First-principles data

Ba4Ga5LiSe12 (P-421c, no. 114) | BEEF-vdW | volume: 29.3 Å³ per atom [experimental value: volume 27.35 Å³/atom (93 K, diffraction)]
rock-salt praseodymium monoarsenide | r²SCAN0 | volume: 28.2 Å³ per atom [experimental value: volume 26.96 Å³/atom (diffraction)]
MnIrSn (F-43m) | revPBE | volume: 19.7 Å³ per atom [experimental value: volume 19.69 Å³/atom (diffraction)]
orthorhombic caesium sulphate | PBE | volume: 21.5 Å³ per atom [experimental value: volume 20.13 Å³/atom (diffraction)]
gamma-cuprous iodide | OFR2 | volume: 26.3 Å³ per atom [experimental value: volume 29.08 Å³/atom (diffraction)]
alpha-moly disilicide (I4/mmm, no. 139) | r²SCAN-L | volume: 13.4 Å³ per atom [experimental value: volume 13.42 Å³/atom (diffraction)]
W18O49 (tungsten violet oxide) (P2/m, no. 10) | optB86b-vdW | volume: 13.3 Å³ per atom [experimental value: volume 13.16 Å³/atom (diffraction)]
Na2B8O13 (sodium octaborate) (P21/c, no. 14) | revTPSS | volume: 11.1 Å³ per atom [experimental value: volume 10.47 Å³/atom (diffraction)]